DFT results

Task: estimate the TM result for MoFeIr2 [Pmmm] (remark: not the ground state).
Answer: magnetization M 0.62 μB per atom

Q: What does DFT (PBEsol) give for Ni5Sn [R32] (in the ferromagnetic phase)?
A: The magnetization M is 0.03 μB per atom.

Q: What does HSE12s give for LiNi2 [Pnma] (in the MgNi2 lattice)?
A: The magnetization M is 0.67 μB per atom.

Task: estimate the DD-r2SCANH result for MgMnTeO6 [P312] (at 4 GPa) (remark: not the ground state).
Answer: magnetization M 0.33 μB per atom

Task: estimate the optB88-vdW result for NaAc2FeS6 [Fm-3m].
Answer: magnetization M 0.28 μB per atom

Q: What does r2SCAN meta-GGA give for Nb2Co7 [C2/m] ((100) plane strained biaxially by +1.6%, remaining dimensions unchanged)?
A: The magnetization M is 1.04 μB per atom.

Q: What does DFT (PBEsol) give for Sc2MnAlO6 [R3]?
A: The magnetization M is 0.40 μB per atom.

Task: estimate the MS1 result for CrPt9Ag2 [P4/mmm].
Answer: magnetization M 0.25 μB per atom

Task: estimate the SOGGA11 result for hexagonal Gd2O3 [P-3m1] (+0.5% biaxial strain in the (10-10) plane).
Answer: magnetization M 2.80 μB per atom

Q: What does DFT (PBEsol) give for Ba2FeNbO6 [P4/mmm] (P4/mmm order with 33% unlike pairs)?
A: The magnetization M is 0.38 μB per atom.

Task: estimate the PBEsol+U result for LaCr2AlO6 [R3] (remark: not the ground state).
Answer: magnetization M 0.60 μB per atom

Task: estimate the HSE06 hybrid DFT result for UAuSb2 [P4/nmm] (+3% biaxial strain in the (001) plane).
Answer: magnetization M 0.00 μB per atom
In the lab, unstrained UAuSb2 (P4/nmm) shows a saturation moment per atom of 0.2 μB (1.9 K, spontaneous magnetization).